Calculated properties

## In5GaAl2Sb8 [Cm]
GGA-PBEsol results
V/N: 25.2 Å^3/atom

## Co4MoTi3 [R-3m, #166]
r2SCAN meta-GGA results
V/N: 13.4 Å^3/atom

## Al3CuPt [I4mm, #107]
PET-OMat-S (machine-learned potential) results
V/N: 14.7 Å^3/atom

## Sb2Sn2Sr [R-3m, #166]
DFT-LDA results
V/N: 30.8 Å^3/atom

## MoNb [Pm-3m, #221]
DFT-LDA results
V/N: 16.1 Å^3/atom

## BaN2NbO8 [P-3m1, #164]
r2SCAN meta-GGA results
V/N: 13.2 Å^3/atom

## BPt6Sc2 [Fm-3m, #225]
r2SCAN meta-GGA results
V/N: 15.2 Å^3/atom

## HgSeSnTe [P3m1, #156]
DFT-LDA results
V/N: 30.8 Å^3/atom

## Al2CuPt3 [P3m1, #156]
GGA-PBEsol results
V/N: 14.3 Å^3/atom

## Bi2O6W [Aea2, #41], -1% biaxial strain in the (100) plane
GGA-PBEsol results
V/N: 13.6 Å^3/atom
experiment: unstrained Bi2O6W (Pca21): volume = 13.55 Å³/atom (diffraction)

## Al6AsP5 [Cm, #8]
PET-MAD-S 1.6 (machine-learned potential) results
V/N: 20.9 Å^3/atom

## HfZrSi2C4 [P3m1]
r2SCAN meta-GGA results
V/N: 13.2 Å^3/atom

## O9Si4Sr [C2, #5]
r2SCAN meta-GGA results
V/N: 10.9 Å^3/atom

## CaS3Sn2 [P-3m1, #164]
r2SCAN meta-GGA results
V/N: 24.5 Å^3/atom

## Bi2O3 [P-421c]
GGA-PBEsol results
V/N: 16.8 Å^3/atom
experiment: volume = 16.88 Å³/atom (diffraction)

## Ag2ZnSiO4 [I-4]
SevenNet-0 (machine-learned potential) results
V/N: 13.5 Å^3/atom
experiment: Ag2ZnSiO4 (Pc): volume = 12.98 Å³/atom (diffraction)

## Co4CuTa [F-43m, #216]
EAM (force field) results
V/N: 12.4 Å^3/atom

## W3S2Se2Te2 [P3m1]
HSE06+D3 results
V/N: 21.3 Å^3/atom

## Al2Cu3Y [Cmmm, #65]
BEEF-vdW results
V/N: 16.2 Å^3/atom

## Ca5Mg [C2/m, #12]
HSEsol results
remark: doubtful: it relaxed to a cell whose proportions differ from the given one's by over 8%
V/N: 39.1 Å^3/atom

## AgAl3Pr [I4mm, #107], +0.75% biaxial strain in the (100) plane
GGA-PBEsol results
V/N: 20.2 Å^3/atom

## Bi2O2S [Pnnm, #58], at 3 GPa
PET-OMat-S (machine-learned potential) results
remark: doubtful: the cell's symmetry or starting geometry may have kept it from a lower structure
V/N: 17.5 Å^3/atom

## AgAu3In [C2/c, #15]
HSE06 hybrid DFT results
V/N: 18.3 Å^3/atom

## PbTe2Zn [P3m1, #156]
PET-OMat-S (machine-learned potential) results
V/N: 37.4 Å^3/atom